Calculations on Ge13C (I-4m2, tetragonal) (-1% biaxial strain parallel to (001)) with DFT (r2SCAN) (remark: without LO-TO splitting) yield a highest-frequency Γ mode without LO–TO splitting of 484 cm^-1.
With N12, we obtain for Cu2CdTiS4 (I-42m, tetragonal) a c33 of 94.02 GPa, a c44 of 25.80 GPa, an isotropic Poisson ratio (VRH) of 0.374, a speed of sound (longitudinal, polycrystalline) of 4.888 km s⁻¹, a polycrystalline shear wave velocity of 2.195 km s⁻¹ and a Debye temperature from elastic constants of 273.1 K.
Calculations on ZrTi2Ru (P4/mmm, tetragonal) with DFT-PBEsol yield a Debye temperature from elastic constants of 411.4 K.
Calculations on Cs3Rb3Au2Br4 (C2/m, monoclinic) with DFT-PBEsol yield a mean high-frequency relative permittivity of 3.014 and a direction-averaged n(0) of 1.736.
With SevenNet-0 (machine-learned potential), we obtain for AlBiO3 (C2/m, monoclinic) (+1% biaxial strain parallel to (001)) (remark: without LO-TO splitting) a highest-frequency Γ mode without LO–TO splitting of 603 cm^-1.
With BLYP, we obtain for Ti2Zn3Ga (Pmm2, orthorhombic) an electronic DOS in a window of about ±0.2 eV centered on the Fermi energy of 0.684 states/eV per atom.
Calculations on YCo2Ge2 (I4/mmm) (+3% biaxial strain in the (001) plane, other dimensions held) with MACE-MPA-0 (machine-learned potential) yield an E_strained − E_unstrained of 22.73 meV atom⁻¹ and a mean in-plane stress σ∥ (positive = tensile) of 7.150 GPa.
Calculations on Ge3Si2C (P3m1, trigonal) (-1% biaxial strain parallel to (10-10)) with SevenNet-0 (machine-learned potential) yield a min. optical phonon freq. at Γ (imag. as negative) of 70.54 cm^-1.
With DFT-PBEsol, we obtain for Sr3Zn2P4 (C2/m) a mean atomic volume of 22 Å^3/atom.
With CAM-B3LYP, we obtain for BiCuO2 (P63/mmc, hexagonal) a lowest photon energy hν with α ≥ 10 μm⁻¹ of 6.724 eV, a reflectivity at 589 nm of 11.14 %, a refractive index at 589 nm of 2.002, an extinction coefficient at 589 nm of 0.000, a refractive index at 193 nm of 2.620 and an extinction coefficient at 193 nm of 0.077.
Calculations on BaMn2Sn2 (I4/mmm, tetragonal) with r²SCAN-L yield a net magnetic moment μ of 0.0 μB/atom.
Calculations on Zr3Nb3C4 (C2, monoclinic) with PET-OMAD-S (machine-learned potential) yield a mean atomic volume of 14 Å^3/atom.
Calculations on MoPt2 (Immm) (-0.5% uniaxial strain along [100]) with hybrid DFT (HSE06) yield a mean atomic volume of 15 Å^3/atom. In the lab, unstrained MoPt2 (Immm) shows a volume of 15.06 Å³/atom (diffraction).
With WC, we obtain for Ag2ZnSnS4 (I-42m) (+1% biaxial strain in the (001) plane) a min. optical phonon freq. at Γ (imag. as negative) of 35.09 cm^-1.
Calculations on ScPtGa (P-62m, hexagonal) with DFT (LDA) (remark: doubtful: it includes the strain energy of another functional's geometry) yield an enthalpy of formation of -1.1 eV/atom.
Calculations on BaSrCa2P2O (I4mm) with HISS yield a min. optical phonon freq. at Γ (imag. as negative) of 84.54 cm^-1.
With MS-PBEl, we obtain for Lu8Si5C (I-4, tetragonal) (remark: doubtful: it includes the strain energy of another functional's geometry) an enthalpy of formation of -0.5 eV/atom.
With DFT (r2SCAN), we obtain for In2CS (P-4m2, tetragonal) a min. optical phonon freq. at Γ (imag. as negative) of 100.1 cm^-1, an average κL at room temperature of 30.00 W/(m·K), a lattice thermal conductivity κ⊥ (normal to c) at room temperature of 33.31 W/(m·K), a lattice thermal conductivity in the c direction at room temperature of 23.39 W/(m·K) and a lattice thermal conductivity (κxx + κyy + κzz)/3 at room temperature with one isotope per element of 30.22 W/(m·K).
Calculations on L10 CoPt (P4/mmm, tetragonal) (under uniaxial strain of -1% in the [001] direction) with DFT (r2SCAN) (remark: without LO-TO splitting) yield a highest-frequency Γ mode without LO–TO splitting of 212 cm^-1.
With DFT (r2SCAN), we obtain for LiRhS2 (P-3m1) (remark: without LO-TO splitting) a highest-frequency Γ mode without LO–TO splitting of 324 cm^-1.
Calculations on La2Cr2O3S2 (I4/mmm) with PET-OMat-S (machine-learned potential) (remark: not the ground state) yield a min. optical phonon freq. at Γ (imag. as negative) of -33.71 cm^-1.
With HSE06+BSE, we obtain for 8H-SiC (P63mc) (at 2.5 GPa) a refractive index at λ = 589 nm from the Bethe–Salpeter equation of 2.717. When SiC (4H, P63mc) at ambient pressure is measured, the refractive index is 2.7.
With DFT (LDA), we obtain for Ba3La4O9 (R32, rhombohedral) a directional harmonic mean hole mass ⟨1/mh*⟩⁻¹ of 2.162 m_e.
Calculations on CdSe (P42/mnm) with DFT (r2SCAN) yield a min. optical phonon freq. at Γ (imag. as negative) of 11.62 cm^-1.
With DFT (r2SCAN), we obtain for Hg3STe2 (C2, monoclinic) a mean atomic volume of 31 Å^3/atom.
With r²SCAN+SOC, we obtain for Sn2PbSi (I-42d, tetragonal) an electronic DOS in a window of about ±0.4 eV centered on the Fermi energy of 0.086 states/eV per atom.
With WC, we obtain for Zr6PtSi2 (P-62m, hexagonal) an electronic DOS in a window of about ±0.2 eV centered on the Fermi energy of 1.032 states/eV per atom.
With DFT-PBEsol, we obtain for Ta2CoIr3 (R-3m) an electronic DOS in a window of about ±0.2 eV centered on the Fermi energy of 1.285 states/eV per atom, a G_VRH of 138.1 GPa, a VRH-averaged elastic modulus E of 361.1 GPa, a c11 of 527.3 GPa, a c12 of 240.3 GPa and a c13 of 184.3 GPa.
Calculations on TiO2 (C2/m, monoclinic) with TPSSh yield a theoretical energy band gap of 3.4 eV. Experiment gives TiO2 (phase not stated) a band gap of 3.2 eV.
With DFT (LDA), we obtain for Sn3ZnSSe3 (R3m) a mean atomic volume of 23 Å^3/atom.
With r²SCAN+D3(BJ)-ATM, we obtain for Cd2SiGePAs3 (P1, triclinic) a directional harmonic mean hole mass ⟨1/mh*⟩⁻¹ of 0.157 m_e.
With DFT (r2SCAN), we obtain for Y2Si (I4/mcm, tetragonal) a mean atomic volume of 26 Å^3/atom.